How well do first-principles methods describe Pu2O2S (P-3m1)?

Density: calculated: PBEsol 11.14 g/cm³; r2SCAN 10.18 g/cm³ | measured: 9.95 g/cm³ (X-ray)
Volume: calculated: PBEsol 16.46 Å³/atom; optPBE-vdW 17.44 Å³/atom; HSE12s 18.32 Å³/atom; MACE-MPA-0 (machine-learned potential) 17.35 Å³/atom; HSE06 18.18 Å³/atom; r2SCAN 17.73 Å³/atom; PET-OMat-S+D3(BJ) (machine-learned potential) 16.34 Å³/atom | measured: 18.13 Å³/atom (diffraction)
Lattice constant c: calculated: PBEsol 6.542 Å | measured: 6.769 Å (Ce2O3 type); 6.77 Å (Ce2O2S type); 6.768 Å (A-type rare earth oxide)
Lattice constant a: calculated: PBEsol 3.811 Å | measured: 3.927 Å (A-type rare earth oxide); 3.93 Å (Ce2O2S type); 3.92 Å (La2O3 type)